DFT results

crystal & symmetry & system & theory & remark & result & experimental value \\
\hline
fcc elemental iron & - & - & PBE & not the ground state & density 8.793 g/cc; average nearest-neighbor distance 2.462 Å; a 3.481 Å; mean distance between the iron site and the 12 closest atoms 2.462 Å & density = 7.65 g/cm³ (γ, fcc, high-temperature phase), a = 3.647 Å (γ (fcc), above 912 °C) \\
Cr4GaS8 & F-43m & on the lattice of V4GaS8 & PBE & - & average nearest-neighbor distance 2.304 Å; mean distance between the chromium site and the 6 closest atoms 2.371 Å & - \\
Pt6GeSb & I4mm, tetragonal & - & PBE & - & cell volume per atom 16.6 Å³ per atom & - \\
MnZrO2Br2 & Pmm2 & - & rev-vdW-DF2 & - & cell volume per atom 20.6 Å³ per atom & - \\
Cd2PCl & P4mm, tetragonal & - & rev-vdW-DF2 & - & cell volume per atom 24.2 Å³ per atom & - \\
ZrSnO4 & Cmmm & -3% biaxial strain in the (010) plane & PBEsol & doubtful & average in-plane stress (tensile positive) -19.36 GPa & - \\
rock-salt LaP & Fm-3m & - & MS2 & - & cell volume per atom 27.5 Å³ per atom & volume = 27.34 Å³/atom (diffraction) \\
rock-salt ZnO & Fm-3m & - & PBE0@PBE & - & calculated smallest direct gap 4.068 eV & ZnO (hexagonal, P63mc): band gap = 3.3 eV \\
Mo2W2S7Se & Pm, monoclinic & -2.4% (001) biaxial strain, out-of-plane dimension fixed & PBE+D3(BJ) & doubtful & conduction-band effective mass 0.72 m₀ & - \\
Ni2CoHfSi4 & Pm, monoclinic & - & MACE-MPA-0 (machine-learned potential) & without LO-TO splitting & highest Γ-point phonon frequency 410 1/cm & - \\
W3MoO12 & I4mm & -2.4% uniaxial strain along [110] & PET-OMAD-S (machine-learned potential) & - & cell volume per atom 13.8 Å³ per atom & - \\
ScAlN2 & C2/m & - & PBE & - & enthalpy of formation -1.45 eV/atom & - \\